crystal & symmetry & case & functional & remark & highest phonon wavenumber at q = 0 (without LO–TO splitting) [1/cm] & observed \\
\hline
WHf$_3$O$_8$ & P-6m2, no. 187 & - & r2SCAN+rVV10 & without LO-TO splitting & 733 & - \\
CsCl-type TlY & - & - & PET-OMAD-S (machine-learned potential) & without LO-TO splitting & 103 & - \\
Ti$_4$RhAu$_3$ & I4/mmm, no. 139 & - & HSE12 & without LO-TO splitting & 287 & - \\
silicon carbide (SiC) & I2$_1$2$_1$2$_1$, no. 24 & at 20 GPa & PBEsol & without LO-TO splitting & 1016 & SiC (3C (zinc blende), F-43m) at ambient pressure: highest zone-centre phonon 797.5 cm⁻¹ (292 K, FTIR reflectance) \\
Zr3Ti2Zn & P4/mmm & - & PET-OMAD-S (machine-learned potential) & without LO-TO splitting & 211 & - \\
HfZrS3Te & Cm & -0.75% biaxial strain in the (100) plane & rVV10 & without LO-TO splitting & 300 & - \\
ZrSeTe & C2/m, no. 12 & -0.8% uniaxial strain along [100] & r2SCAN+rVV10 & without LO-TO splitting & 237 & - \\
anatase titanium dioxide & - & +1.6% uniaxial strain along [001] & PET-OMAD-S (machine-learned potential) & without LO-TO splitting & 620 & unstrained TiO2 (anatase, I41/amd): highest zone-centre phonon 639 cm⁻¹ (powder, Raman) \\
strontium gallate (SrGa$_2$O$_4$) & P2$_1$/m, no. 11 & - & PBEsol & without LO-TO splitting & 605 & - \\
Al4AsS3 & I4/mmm & +3.6% uniaxial strain along [001], other dimensions held & r2SCAN & without LO-TO splitting & 283 & - \\
Ti$_2$Au$_3$ & C2/m, no. 12 & - & r2SCAN & without LO-TO splitting & 230 & - \\
Sr$_2$AlO$_3$H & I4mm, no. 107 & +3% biaxial strain in the (110) plane & r2SCAN & without LO-TO splitting & 890 & - \\
Li2PdH4 & I4/mmm & - & SevenNet-l3i5 (machine-learned potential) & without LO-TO splitting & 1917 & - \\
MgCu$_4$Al & F-43m, no. 216 & - & r2SCAN & without LO-TO splitting & 349 & - \\
SnHfSi$_2$O$_8$ & Cmmm, no. 65 & - & PET-OMat-S (machine-learned potential) & without LO-TO splitting & 825 & - \\
dhcp palladium & - & - & LDA & without LO-TO splitting & 238 & - \\
FeAu$_7$ & Fm-3m, no. 225 & - & MACE-MPA-0 (machine-learned potential) & not the ground state; without LO-TO splitting & 140 & - \\
NaKZnS$_2$ & P3m1, no. 156 & - & BEEF-vdW & without LO-TO splitting & 304 & - \\
PtNi$_2$Al$_3$ & P4/mmm, no. 123 & - & HSE06 & without LO-TO splitting & 342 & - \\
ordered TlI$_{0.5}$Cl$_{0.5}$ & Amm2, no. 38 & +1% biaxial strain in the (001) plane, other dimensions held & rVV10 & without LO-TO splitting & 112 & - \\
Cs$_2$PoI$_6$ & I4/m, no. 87 & +1.5% biaxial strain in the (001) plane & PBEsol & without LO-TO splitting & 141 & - \\
SnGe$_5$ & Imm2, no. 44 & +1.5% biaxial strain in the (010) plane & GFN1-xTB (tight binding) & without LO-TO splitting & 238 & - \\
Rb$_2$ZrI$_6$ & Fm-3m, no. 225 & - & PET-MAD-S 1.6 (machine-learned potential) & without LO-TO splitting & 178 & - \\
Ag$_2$HgSe$_4$ & I4$_1$/a, no. 88 & - & PBEsol & without LO-TO splitting & 202 & - \\
MgFeF6 & R-3 & - & PBEsol & without LO-TO splitting & 614 & - \\
nitrogen (N) & P6$_3$/mmc, no. 194 & - & r2SCAN+D3(BJ) & without LO-TO splitting & 2415 & N2 (Pa-3): highest zone-centre phonon 2328 cm⁻¹ (Raman) \\
trigonal GST-147 & - & +2.4% uniaxial strain along [1-100] & rVV10 & without LO-TO splitting & 155 & - \\
B1 strontium oxide & - & at 16 GPa & PBEsol & without LO-TO splitting & 283 & SrO (Fm-3m) at ambient pressure: highest zone-centre phonon 224 cm⁻¹ \\
ordered Si$_{0.5}$Ge$_{0.5}$O$_2$ & P1, no. 1 & - & HSE06 & without LO-TO splitting & 1130 & - \\
KNaCdS$_2$ & P2/c, no. 13 & - & PBEsol & without LO-TO splitting & 325 & - \\
K$_2$CaTe$_2$ & Ibam, no. 72 & - & PET-OMAD-S+D3(BJ) (machine-learned potential) & without LO-TO splitting & 261 & - \\
Sr2Se3 & I41md & at 3 GPa & PBEsol & without LO-TO splitting & 230 & - \\